crystal & space group & system & functional & result & experiment \\
\hline
MgLa$_{2}$TiO$_{6}$ & C2/m & - & HSE06 hybrid DFT & calculated smallest direct gap 4.999 eV & - \\
LiLa$_{2}$NbO$_{6}$ & R3 & - & HSE06 hybrid DFT & calculated smallest direct gap 5.236 eV & - \\
InAl$_{2}$P$_{2}$Sb & I-4m2 & - & BEEF-vdW & calculated smallest direct gap 0.934 eV & - \\
4H-ZnS & P63mc & at 7.5 GPa & HSE06 hybrid DFT & calculated smallest direct gap 3.683 eV & ZnS (4H, P63mc) at ambient pressure: band gap = 3.85 eV \\
zirconium dioxide & Pnma & - & HISS+SOC & calculated smallest direct gap 6.700 eV & ZrO2 (monoclinic, P21/c): smallest direct gap = 5.3 eV (electron energy loss spectroscopy) \\
Mg$_{2}$Cd$_{3}$Te$_{5}$ & I-4m2 & - & HSE06 hybrid DFT & calculated smallest direct gap 2.146 eV & Cd0.6Mg0.4Te (alloy, F-43m): band gap = 2.35 eV (film, 5 K) \\
Zr$_{2}$PtS$_{3}$Se$_{3}$ & P3m1 & - & HISS & calculated smallest direct gap 1.934 eV & - \\
GaAlSe$_{3}$ & R32 & - & HSE06 hybrid DFT & calculated smallest direct gap 1.041 eV & - \\
CdHgZn$_{2}$S$_{4}$ & P-42m & shear strain of +5.4% between the [110] and [001] directions & HSE06 hybrid DFT & calculated smallest direct gap 1.928 eV; energy relative to the unstrained cell 7.238 meV/atom; shear stress 1.896 GPa & - \\
Mg2Cd3S5 & R3m & - & DD-r2SCANH & calculated smallest direct gap 3.420 eV & - \\
AuK$_4$RbP$_2$ & R$\bar{3}$m & - & HSE06 hybrid DFT & calculated smallest direct gap 1.948 eV & - \\
CaBeZn$_{2}$O$_{4}$ & I-42m & - & GW (G₀W₀@r2SCAN) & calculated smallest direct gap 4.228 eV & - \\
LiTlZrF6 & P312 & - & PBEsol0 & calculated smallest direct gap 7.695 eV & - \\
zinc-blende SiGe & - & (111)-plane biaxial strain: +3.6%, cell clamped out of plane & HSE06 hybrid DFT & calculated smallest direct gap 1.588 eV; energy relative to the unstrained cell 35.52 meV/atom; mean in-plane stress, positive in tension 6.773 GPa & - \\
Ba$_{2}$AsTaO$_{6}$ & Fm-3m & - & DFT-LDA & calculated smallest direct gap 2.277 eV & - \\
SnSi$_{9}$ & Imm2 & using the GeSi$_{9}$ cell parameters & HSE06 hybrid DFT & calculated smallest direct gap 0.770 eV & - \\